Computed values

Al8C3Si3 in Cm
functional: DFT-PBEsol
remark: doubtful: it includes the strain energy of another functional's geometry
formation energy: 0.19 eV/atom

MgCdZn2O4 in Amm2, orthorhombic, (010) surface plane, 12.0 Å thick film
functional: PW91
remark: doubtful: it includes the strain energy of another functional's geometry
surface energy: 2.36 J/m2

Ga5AlN4P2 in P3m1
functional: PET-MAD-S 1.6 (machine-learned potential)
shear modulus (Hill average): 72.46 GPa
Young's modulus (Hill average): 185.1 GPa
elastic constant C11: 225.4 GPa
elastic constant C12: 84.34 GPa
elastic constant C13: 85.45 GPa
elastic constant C33: 291.6 GPa

CsKBa4As2Br4 in Imm2, orthorhombic
functional: DFT-PBE
remark: doubtful
static dielectric constant: 13.3

Bi2FeAlO6 in R3, rhombohedral, bismuth-site cadmium (site 1 of 2), 1 of 8 replaced
functional: DFT-PBEsol
remark: not the ground state
lattice constant a: 5.440 Å
lattice constant c: 13.40 Å
mean distance from the doped site to its 6 nearest neighbours: 2.391 Å
change in volume per atom: -2.395 %

ThCr2Si2-type LaCo2P2, (101) surface plane, 7.1 Å thick film
functional: DFT-PBEsol
mean distance to the nearest neighbour: 2.313 Å
distance between the film's outermost nuclei: 5.984 Å
shortest distance between two atoms: 2.116 Å

SrAl4 in I4/mmm, tetragonal, strontium-site yttrium, 1 of 5 replaced
functional: DFT-r2SCAN
lattice constant a: 4.414 Å
lattice constant c: 11.13 Å
mean distance from the doped site to its 16 nearest neighbours: 3.444 Å
change in volume per atom: -2.182 %

CsAgF3 perovskite
functional: DFT-PBE
density of states within about 0.4 eV of the Fermi level: 0.247 states/eV per atom

Cr2AgTe4 in I4_1/amd, tetragonal, silver-site lithium, 1 of 4 replaced
functional: DFT-PBEsol
substitution energy: -1.15 eV

GaAl2AsSb2 in Imm2, orthorhombic
functional: DFT-r2SCAN
volume: 27.1 Å³/atom

ZnAl2O4 spinel in Fd-3m, neutral H interstitial, 28-atom cell
functional: PBE+D3
net spin moment of the cell: 1 μB
largest spin moment on one atom: 0.671 μB

Fe3Ni2 in C2/m, monoclinic, (110) surface plane, 3.7 Å thick film
functional: DFT-PBE
net magnetic moment: 1.97 μB/atom

VGe3 in Pm-3n, neutral Ge vacancy, 32-atom cell, Ge-rich
functional: DFT-PBEsol
remark: doubtful
formation energy: -0.34 eV

ordered Ge0.25Si0.75O2 in P2/m, monoclinic, neutral silicon vacancy (site 2 of 2), cell size N_atoms = 48
functional: DFT-PBEsol
remark: doubtful: the moment doesn't fit the electron count, so bands are partly filled on this k-mesh
net spin moment of the cell: 2.978 μB
largest spin moment on one atom: 0.296 μB

VCo4Ni3Si4 in Pm, monoclinic, nickel-site aluminum (site 2 of 3), 1 of 6 replaced
functional: DFT-r2SCAN
density of states within about 0.4 eV of the Fermi level: 0.696 states/eV per atom

Al2PAs in R3m, (11-20) surface, 9.9 Å film
functional: PBE+D3(BJ)
calculated band gap: 0.89 eV

Pb4SeSTe2 in P2/m
functional: DFT-PBEsol
volume: 30.1 Å³/atom

α-cristobalite GeO2, (001) surface plane, 10.8 Å thick film
functional: DFT-r2SCAN
mean distance to the nearest neighbour: 1.722 Å
distance between the film's outermost nuclei: 9.993 Å
shortest distance between two atoms: 1.628 Å

W2CoNi in Pmmm, orthorhombic
functional: PW91
calculated band gap: 0.00 eV

Au3AgIn in P3m1, trigonal
functional: DFT-PBE
remark: without LO-TO splitting
highest zone-center phonon frequency: 141 cm-1

HfZr2TiO8 in I-4, tetragonal
functional: DFT-PBEsol
lattice constant a: 5.014 Å
lattice constant c: 10.36 Å

Cd2Zn8Te3S3Se4 in Pm, monoclinic
functional: DFT (LDA)
calculated band gap: 0.54 eV

K2SbNbO6 in Pmm2, Na substituting for K, 1 in 8
functional: DFT-r2SCAN
substitution energy: 0.25 eV

CdBr2, cadmium-site gold in a sheet, 1 of 12 replaced
functional: DFT-PBE
calculated widest gap near the Fermi level: 1.720 eV
calculated gap between filled and empty levels: 0.430 eV

ordered Sn0.1Ge0.7Si0.2 in Cm, monoclinic, neutral germanium on the silicon site (next to 3 Ge and 1 Sn), 40-atom cell, μi = μi(pure element)
functional: DFT-PBEsol
formation energy: -0.13 eV

Fe2O3 in R-3c, rhombohedral, (0001) surface plane, 8.8 Å thick film
functional: PBE+U
density of states within about 0.2 eV of the Fermi level: 0.272 states/eV per atom
spin polarisation near the Fermi level: 88.97 %
largest spin moment on one atom: 4.106 μB

β-SbO2
functional: DFT-r2SCAN
volume: 12.8 Å³/atom
expt.: volume = 12.66 Å³/atom (diffraction)

Zr3Al in P63/mmc, (0001) surface, 5.0 Å film
functional: DFT-r2SCAN
density of states within about 0.2 eV of the Fermi level: 1.854 states/eV per atom

antifluorite Li2Te in Fm-3m, cubic, (111) surface plane, 11.2 Å thick film
functional: DFT-PBE
remark: doubtful: it includes the strain energy of another functional's geometry
surface energy: 0.22 J/m2

B4Sb3P in P-43m, cubic
functional: DFT-PBE
volume: 16.5 Å³/atom

In5As4Sb in I-4m2, (100) surface, 4.4 Å film
functional: DFT-PBEsol
mean distance to the nearest neighbour: 2.612 Å
distance between the film's outermost nuclei: 3.390 Å
shortest distance between two atoms: 2.585 Å

SiCO4 in P2, monoclinic, neutral oxygen vacancy (site 2 of 6), 36-atom cell, μi = μi(pure element)
functional: DFT-PBE
remark: doubtful: it includes the strain energy of another functional's geometry
formation energy: 3.96 eV